We ran LDA on the (001) surface of HfFe4Ge6 (space group I-42m) (13.0 Å film) (remark: doubtful: it includes the strain energy of another functional's geometry) and found that its surface energy is 2.29 J m-2.

In the lab, V2O5 (Pmmn) shows a band gap of 2.2 eV (indirect). When alpha-vanadia (space group Pmmn) is calculated with DSH, the calculated largest energy gap near the Fermi level is 4.621 eV and the calculated E_LUMO − E_HOMO is 4.621 eV.

We ran PBEsol on a (001)-oriented surface of Sr3Au2Ge2 (space group C2/m) (14.5 Å film) and found that its calculated band gap is 0.00 eV.

When a (110)-oriented surface of NbNiCuAl (space group F-43m) (10.6 Å film) is calculated with r2SCAN, the calculated band gap is 0.00 eV.

We ran TM on Nb2GaC MAX phase (space group P63/mmc) and found that its mean density of states in a window of roughly ±0.4 eV centred on EF is 0.399 states/eV per atom.

When Hf4AgPd3Cu4 (space group I4mm) is calculated with MACE-MPA-0 (machine-learned potential), the vt (polycrystal) is 2.168 km s⁻¹ and the elastic Debye temperature θD is 284.1 K.

When the (110) surface of La3Ru2Cu4 (space group C2/m) (7.8 Å film) is calculated with r2SCAN, the surface energy is 1.09 J m-2.

When a thin film exposing the (100) face of YbCuSb2 (about 13 Å thick, with Lu for the outermost Yb) is calculated with MS-B86bl, the mean density of states in a window of roughly ±0.2 eV centred on EF is 0.430 states/eV per atom.

We ran SG4 on the (101) surface of BeCu2I4 (space group I-42m) (21.0 Å film) (remark: doubtful: it includes the strain energy of another functional's geometry) and found that its surface energy is 0.08 J m-2.

When neutral Ag on the Au site (Ag_Au) in Au2Ag7InSn2 (space group Amm2) (36-atom cell) is calculated with r2SCAN, the mean density of states in a window of roughly ±0.4 eV centred on EF is 0.298 states/eV per atom.

Measurements on LaZn4 (Cmcm) find a formation enthalpy of -162 kJ/mol, or -0.336 eV per atom (give or take 0.031, at 298 K, by solution calorimetry in tin). When LaZn4 (space group Cmcm) is calculated with PET-OMat-S (machine-learned potential), the heat of formation is -0.33 eV atom⁻¹.

When a (100)-oriented surface of Rh2In2Sn (space group P4/mbm) (7.1 Å film) is calculated with v2-sregTM, the mean density of states in a window of roughly ±0.2 eV centred on EF is 0.644 states/eV per atom.

When a neutral Sc-site vacancy (V_Sc) (site 2 of 3) in YSc6InN8 (space group P4/mmm) (32-atom cell) is calculated with r2SCAN, the mean radial shift ⟨Δr⟩ of the defect's first neighbours (negative if inward) is 0.126 angstrom and the maximum atomic displacement in the host lattice is 0.131 angstrom.

We ran PBEsol on a (11-20)-oriented surface of Fe2Co2Ni (space group R3m) (3.7 Å film) and found that its net magnetization is 1.93 μB/atom.

When neutral Y on the Ag site (Y_Ag) in BaYAgSSe2 (space group Cmcm) (36-atom cell) is calculated with Hartree-Fock (remark: doubtful: the k-mesh, or the interpolation on it, may be too coarse), the net spin magnetization integrated over the cell is 2 Bohr magnetons and the largest single-site spin moment (m_max) is 0.807 Bohr magnetons.

When 6H-BaFeO3 is calculated with PBEsol+DMFT, the maximum long-time d-shell magnetic moment in the paramagnetic phase is 4.501 Bohr magnetons and the largest instantaneous d-shell magnetic moment is 4.556 Bohr magnetons.

When Pb4SnS4Te (space group I4mm) is calculated with HSE06, the V/N is 28.8 Å3/atom.

We ran LDA on a neutral F-site vacancy (V_F) (2-fold site) in K2NaCdF6 (space group I4/m) (30-atom cell, from the pure elements) (remark: doubtful: it includes the strain energy of another functional's geometry) and found that its ΔEf is 1.00 eV.

When S-site N (N_S) (site 5 of 7) in Mg4Zn4S7Se (space group Pm) (1 in 14) is calculated with PBEsol, the calculated largest energy gap near the Fermi level is 2.191 eV and the calculated E_LUMO − E_HOMO is 0.000 eV.

We ran HSE12s on a (100) film of La3Ir (about 11 Å thick, with Y for the outermost La) and found that its work function φ is 3.02 eV.

When Cd-site Bi (Bi_Cd) (site 3 of 3) in MgCd5Te6 (space group P2) (1 in 10) is calculated with DD-RSH-CAM, the calculated largest energy gap near the Fermi level is 1.101 eV and the largest single-site spin moment (m_max) is 0.045 Bohr magnetons.

When a neutral Al vacancy (next to 2 Al and 10 Pt) in Pt11Al5 (space group P2/m) (32-atom cell, Pt-rich) is calculated with r2SCAN, the ΔEf is 0.42 eV.

We ran HSE06 on a thin film exposing the (010) face of FePd5 (about 11 Å thick, with Cu for the outermost Pd) and found that its work function φ is 4.11 eV.

When MnNi3 (space group I4/mmm) is calculated with PBEsol (remark: not the ground state), the heat of formation is -0.04 eV atom⁻¹.

We ran HSE06 on Ba8N4BrClI2 (space group P2/m) (remark: doubtful) and found that its me* is 0.55 m₀.

We ran PET-OMat-S (machine-learned potential) on Pd-site In (In_Pd) in PdCo3SiGe3 (space group Cm) (1 in 4) and found that its ΔE_sub is 1.92 eV.

When O-site F (F_O) (site 3 of 8) in NbTi3O8 (space group Cm) (1 in 24) is calculated with GFN1-xTB (tight binding), the mean density of states in a window of roughly ±0.4 eV centred on EF is 0.472 states/eV per atom.

When a (110)-oriented surface of BaI2O6 (space group C2/c) (12.3 Å film) is calculated with r2SCAN+D3(BJ)-ATM, the ionization potential (IP) is 6.58 eV.

When a (100) film of Ta3Mo (about 9 Å thick ({110} on the underlying cubic axes), with V for the outermost Mo) is calculated with HISS, the calculated band gap is 0.00 eV.

When CsLiCdTe2 (space group I-4m2) is calculated with PET-OMat-S (machine-learned potential) (remark: without LO-TO splitting), the highest optical phonon frequency at Γ is 258 cm⁻¹.

When a neutral Fe vacancy in Fe4Pt5Ni4 (space group P-1) (26-atom cell, from the pure elements) is calculated with HSE06 (remark: doubtful: it includes the strain energy of another functional's geometry), the ΔEf is 1.68 eV.

When the (010) surface of MgF2 (space group Pbcn) (5.6 Å film) is calculated with WC, the ionization potential (IP) is 8.38 eV.